| formula | symmetry | theory | calculated band-gap energy [eV] | observed |
|---|---|---|---|---|
| Hg₂Br₂ClF | Cm, #8 | r2SCAN+rVV10 | 2.25 | - |
| Ni₇Pb₄As₆ | R3̄m, #166 | DFT (r2SCAN) | 0.00 | - |
| NaLaSe₂ | R3̄m, #166 | r2SCAN+rVV10 | 2.43 | - |
| Cs₃Pb₂F₁₁ | I4/mmm, #139 | DD-RSH-CAM with spin-orbit coupling | 9.19 | - |
| SrBNCl₂ | R3m, #160 | GW (G0W0 from r2SCAN) | 6.09 | - |
| Rb₂Ge₂O₃ | I2₁3, #199 | hybrid DFT (HSE06) | 2.55 | - |
| CsLiMoO₄ | I4̄, #82 | DFT (r2SCAN) | 4.94 | CsLiMoO4 (F-43m): optical gap = 4.2 eV (single crystal, optical absorption edge) |
| Mg₃ZnO₄ | Cmmm, #65 | hybrid DFT (HSE06) | 5.29 | - |